- Cs2PbCl6 in Fm-3m: r2SCAN+rVV10 volume per atom 31 Å³/atom [expt.: volume 31.39 Å³/atom (diffraction)]